compound & symmetry & case & expt. & method & remark & result \\
\hline
monoclinic Cs$_{2}$UO$_{2}$Cl$_{4}$ (caesium uranyl chloride) & C2/m, no. 12 & (010) plane strained biaxially by +3% & - & PBEsol+U+SOC & - & calculated direct band gap 2.875 eV \\
SnF4 & C2/c & - & - & r²SCAN+D3(BJ) & - & calculated direct band gap 3.576 eV \\
β-V2O5 & P21/m & - & V2O5 (Pmmn): smallest direct gap 2.3 eV (powder, diffuse reflectance) & r²SCAN+D3(BJ) & - & calculated direct band gap 2.058 eV \\
tetragonal Zr$_{2}$N$_{2}$O & I4/mmm, no. 139 & (100) plane strained biaxially by +1% & - & DFT (PBEsol) & - & calculated direct band gap 1.838 eV \\
monoclinic GaAgSe$_{2}$O$_{8}$ & C2/m, no. 12 & uniaxial [001] strain of +2.4% & - & HLE17 & - & calculated direct band gap 2.590 eV \\
trigonal Mo$_{2}$ZnMgN$_{4}$ & P$\bar{3}$m1, no. 164 & - & - & AM05 & - & calculated direct band gap 1.821 eV \\
rhombohedral CuGaO$_{2}$ & R$\bar{3}$m, no. 166 & lattice fixed to that of AuCuO$_{2}$ & unstrained CuGaO2 (Pna21): band gap 1.47 eV (powder, diffuse reflectance absorption edge) & r2SCAN meta-GGA & doubtful: the gap is so narrow that the bands may be crossed or inverted & calculated direct band gap 0.661 eV \\
monoclinic MnTiO$_{4}$ & P2$_{1}$/c, no. 14 & (001) plane strained biaxially by +1% & - & HSE06 hybrid DFT & - & calculated direct band gap 2.092 eV; maximum spin magnetic moment on a single atom 2.903 Bohr magnetons \\
trigonal CsScTe$_{2}$O$_{8}$ & P$\bar{3}$m1, no. 164 & lattice fixed to that of ScCsSe$_{2}$O$_{8}$ & - & PBEsol0 & - & calculated direct band gap 5.556 eV \\
NbSeSH & R3m & - & - & HSE06+D3 & - & calculated direct band gap 2.714 eV; directional harmonic mean hole mass ⟨1/m$_{h}$*⟩⁻¹ 0.769 m0 \\
triclinic C$_{3}$H$_{5}$N$_{9}$ & P$\bar{1}$, no. 2 & (001) plane strained biaxially by +1% & - & HISS & - & calculated direct band gap 5.370 eV; directional harmonic mean hole mass ⟨1/m$_{h}$*⟩⁻¹ 5.168 m0 \\
trigonal SiC (carborundum) & P3m1, no. 156 & - & SiC (3C, F-43m): smallest direct gap 6.0 eV (298 K) & DFT (PBEsol) & - & calculated direct band gap 2.429 eV \\
trigonal Al$_{5}$InP$_{3}$Sb$_{3}$ & P3m1, no. 156 & (0001) plane strained biaxially by -1.6% & - & HSE06 hybrid DFT & doubtful & calculated direct band gap 0.273 eV \\
K3SeO4F & I4/mcm & +0.75% shear strain between [100] and [001] & - & DFT (PBEsol) & - & calculated direct band gap 4.200 eV \\
CaGa2SSe3 & P1 & - & - & PBE0 & - & calculated direct band gap 4.160 eV \\
monoclinic C$_{2}$H$_{7}$NS & Cc, no. 9 & - & - & HSE06+D3 & - & calculated direct band gap 4.931 eV; directional harmonic mean hole mass ⟨1/m$_{h}$*⟩⁻¹ 1.365 m0 \\